Calculated properties

## FeAgAs(001) slab (P4/nmm, No. 129), 18.3 Å film
DFT (PBE) results
remark: doubtful
avg. NN distance r_NN: 2.472 angstrom
film thickness measured between the outermost atomic centers: 16.18 angstrom
minimum distance between any two atoms: 2.354 angstrom

## LiNa₃H₄ (Pm3̄m, No. 221)
DFT (PBEsol) results
remark: doubtful: the cell and its end members may not have kept one structure
ΔE_mix vs. Fm3̄m LiH and Fm3̄m NaH: 40.13 meV/atom

## In₂Zr₂CN₃ (P4/mmm, No. 123)
DFT (PBEsol) results
D(E) averaged from about 0.4 eV below to about 0.4 eV above E_F: 0.175 states/eV per atom

## C11b MoGe₂, neutral vacant Ge site (Vac_Ge), 27-atom cell
r2SCAN meta-GGA results
D(E) averaged from about 0.4 eV below to about 0.4 eV above E_F: 0.416 states/eV per atom

## Bi₂Ca (Cmcm, No. 63)
optB88-vdW results
cell volume per atom: 31.7 Å^3/atom
experimental value: volume 30.82 Å³/atom (diffraction)

## MoSiC2 (P3m1)
SevenNet-0 (machine-learned potential) results
formation energy per atom: 0.16 eV atom⁻¹

## ZnMg₂O₃(010) slab (Immm, No. 71), 4.2 Å film
PET-OMAD-S (machine-learned potential) results
γ_surf: 0.90 J/m2

## SnInAu(0001) slab (R3̄m, No. 166), 15.3 Å film
DFT (PBE) results
D(E) averaged from about 0.2 eV below to about 0.2 eV above E_F: 0.408 states/eV per atom

## Al₂CuCo(110) slab (Cmme, No. 67), 6.4 Å film
DFT (PBE) results
avg. NN distance r_NN: 2.451 angstrom
film thickness measured between the outermost atomic centers: 4.526 angstrom
minimum distance between any two atoms: 2.395 angstrom

## ZnMgO₂, (010)-oriented slab, about 11 Å thick ({10-10} on the underlying hexagonal axes), with Cd for the outermost Mg
PW91 results
CBM depth below vacuum: 4.46 eV

## Sb₂SeTe₂ (P1, No. 1), neutral vacant Se site (Vac_Se) (6-fold site), 30-atom cell, from the pure elements
MACE-MPA-0+D3(BJ) (machine-learned potential) results
defect formation enthalpy ΔH_f: 1.74 eV

## fcc Au(111) slab, 7.1 Å film
DFT (PBEsol) results
γ_surf: 0.96 J/m2
experimental value: Au (fcc, Fm-3m): mean surface energy 1.4 J/m² (solid surface tension)

## CuLaOS(112̄0) slab (P6̄m2, No. 187), 4.0 Å film
HSE06 hybrid DFT results
theoretical electronic band gap: 3.24 eV
experimental value: CuLaOS (1111): band gap 3.1 eV (p-type)

## TiNbN2 (P-6m2), (11-20) surface, 5.9 Å film
DFT (PBE) results
avg. NN distance r_NN: 2.032 angstrom
film thickness measured between the outermost atomic centers: 4.294 angstrom
minimum distance between any two atoms: 1.949 angstrom

## AlLaCaO₄ (I4mm, No. 107), neutral vacant Ca site (Vac_Ca), 35-atom cell
DFT (PBE) results
mean outward relaxation of the nearest neighbours around the defect: 0.140 angstrom
largest displacement magnitude among host-lattice atoms: 0.224 angstrom

## CuAl₃ (Pm3̄m, No. 221)
PET-OMat-S (machine-learned potential) results
formation energy per atom: -0.03 eV atom⁻¹